{"formula": "TaIrNi", "sg": "Pnma", "case": "on the lattice of TaIrSi", "xc": "DFT (PBEsol)", "calculated bandgap [eV]": 0.0}
{"formula": "fcc Sr", "xc": "AM05", "remark": "doubtful: differences from other cells or methods may come from unequal k-meshes, smearings or other settings", "polycrystalline shear modulus in the Voigt-Reuss-Hill approximation [GPa]": 6.14, "isotropic Young's modulus in the Voigt–Reuss–Hill (VRH) scheme [GPa]": 15.78, "elastic tensor component C11 [GPa]": 15.31, "elastic tensor component C12 [GPa]": 10.64, "elastic tensor component C44 [GPa]": 11.46, "lab value": "shear modulus 6.2 GPa (α (fcc)), Young's modulus 15.69 GPa (polycrystal, 298 K), C11 17 GPa (from measured phonon spectra), C12 9.9 GPa (single crystal, 298 K), C44 9.9 GPa (from measured phonon spectra)"}
{"formula": "B2 CsCl", "xc": "B3PW91", "calculated bandgap [eV]": 7.1, "lab value": "band gap 8.3 eV"}
{"formula": "Mg2Cd4S3Se3", "sg": "P3m1", "case": "at 6 GPa", "xc": "WC", "directionally averaged hole effective mass (harmonic mean) [m0]": 0.375}
{"formula": "HCrO2", "sg": "Pm", "case": "+1.2% uniaxial strain along [001]", "xc": "DFT (PBEsol)", "total magnetic moment per atom [μB per atom]": 0.0}
{"formula": "PtSeTe", "sg": "P3m1", "xc": "PBE+D3(BJ)", "in-plane ρ0 × λ (⊥ c) [10⁻¹⁶ Ω m²]": 18.67, "ρ0λ along c [10⁻¹⁶ Ω m²]": 22.38}
{"formula": "HgCd₂STe₂", "sg": "P3m1", "xc": "r2SCAN0", "calculated minimum vertical band gap [eV]": 1.563}
{"formula": "AlCuAg", "sg": "Imm2", "case": "+1% [001] uniaxial strain", "xc": "MACE-MPA-0 (machine-learned potential)", "volume per atom [Å³/atom]": 15}
{"formula": "AlGaY₆N₈", "sg": "C2/m", "xc": "DFT (r2SCAN)", "E_form [eV per atom]": -1.6}
{"formula": "Li₃Fe", "sg": "Pm3̄m", "xc": "optB88-vdW", "remark": "doubtful: it includes the strain energy of another functional's geometry", "E_form [eV per atom]": 0.4}
{"formula": "BiSrO₂Cl", "sg": "Cmcm", "case": "using the SrBiO₂Br cell parameters", "xc": "hybrid DFT (HSE06)", "calculated minimum vertical band gap [eV]": 4.561, "lab value": "unstrained BiSrO2Cl (Cmcm): band gap 3.5 eV (powder)"}
{"formula": "Ru₃NbO₈", "sg": "Cmmm", "case": "-4.5% [100] uniaxial strain", "xc": "MACE-MPA-0 (machine-learned potential)", "strain energy per atom [meV/atom]": 16.16, "applied uniaxial stress (σ > 0 for tension) [GPa]": -10.76}
{"formula": "SnZnMgO₄", "sg": "Imma", "case": "under an applied pressure of 1.5 GPa", "xc": "DFT (PBEsol)", "volume per atom [Å³/atom]": 12}
{"formula": "Pb2InPO6", "sg": "P4/mmm", "xc": "MACE-MPA-0 (machine-learned potential)", "E_form [eV per atom]": -1.4}
{"formula": "H2NiO2", "sg": "P3m1", "xc": "rev-vdW-DF2", "remark": "not the ground state", "total magnetic moment per atom [μB per atom]": 0.4}
{"formula": "NbWS2Te2", "sg": "P3m1", "case": "+2.4% uniaxial strain along [1-100], other dimensions held", "xc": "PBE+D3(BJ)", "average distance from each atom to its closest neighbor [Å]": 2.546, "shortest W–neighbor distance in the first coordination shell [Å]": 2.442, "longest W bond length in the first coordination shell [Å]": 2.741}
{"formula": "K2PtCl6-type TiRb₂Cl₆", "xc": "hybrid DFT (HSE06)", "calculated bandgap [eV]": 3.5}
{"formula": "FeNi5", "sg": "P-3m1", "case": "+2.4% uniaxial strain along [0001]", "xc": "PET-OMat-S (machine-learned potential)", "volume per atom [Å³/atom]": 11}
{"formula": "AuGa3", "sg": "Amm2", "xc": "MACE-MPA-0 (machine-learned potential)", "bulk elastic modulus [GPa]": 49}
{"formula": "Cu2BrI", "sg": "R3m", "xc": "GFN1-xTB (tight binding)", "bulk elastic modulus [GPa]": 51}
{"formula": "rock-salt CsF", "case": "under an applied pressure of 3 GPa", "xc": "HSE06@PBE", "calculated minimum vertical band gap [eV]": 7.555}
{"formula": "AlMn₈Nb₃", "sg": "P3m1", "xc": "DFT (PBE)", "volume per atom [Å³/atom]": 13}
{"formula": "NiCoRuSi₆", "sg": "P3m1", "case": "+0.75% isotropic strain within the (0001) plane", "xc": "r2SCAN+rVV10", "average DOS within approximately ±0.2 eV of the Fermi level [states/eV per atom]": 0.294}
{"formula": "AgP2", "sg": "P21/c", "xc": "PBEsol+D3", "calculated bandgap [eV]": 0.6}
{"formula": "RuPd₃Pt₂Si₃", "sg": "Pm", "case": "-2.25% strain along the [100] axis, no transverse cell relaxation", "xc": "revTPSS", "average DOS within approximately ±0.2 eV of the Fermi level [states/eV per atom]": 0.397}
{"formula": "GeS", "sg": "R3m", "case": "-3% biaxial strain in the (0001) plane", "xc": "DFT (PBEsol)", "strain energy per atom [meV/atom]": 14.27, "mean in-plane stress σ∥ (positive = tensile) [GPa]": -3.962}
{"formula": "ZnSn₄S₅", "sg": "I4/mmm", "case": "using the Sn₄ZnSe₅ cell parameters", "xc": "DFT (PBEsol)", "calculated bandgap [eV]": 0.4}
{"formula": "Sn₂Co₃Ag₃", "sg": "R3m", "case": "collinear AFM, moments changing sign from one (101̄0) plane to the next", "xc": "DFT (PBEsol)", "total magnetic moment per atom [μB per atom]": 0.0}
{"formula": "Zn₂SSe", "sg": "P4̄m2", "xc": "RPBE", "polycrystalline shear modulus in the Voigt-Reuss-Hill approximation [GPa]": 24.23, "isotropic Young's modulus in the Voigt–Reuss–Hill (VRH) scheme [GPa]": 63.89, "elastic tensor component C11 [GPa]": 101.4, "elastic tensor component C12 [GPa]": 29.54, "elastic tensor component C13 [GPa]": 48.08}
{"formula": "CsCl-type AuLu", "xc": "DFT (PBE)", "bulk elastic modulus [GPa]": 96}
{"formula": "Y2Se2HI", "sg": "Pmm2", "xc": "PET-MAD-S 1.6 (machine-learned potential)", "volume per atom [Å³/atom]": 25}
{"formula": "SnO", "sg": "Pmn2₁", "xc": "DFT-LDA", "volume per atom [Å³/atom]": 18, "lab value": "SnO (P4/nmm): volume 18.13 Å³/atom (296 K, diffraction)"}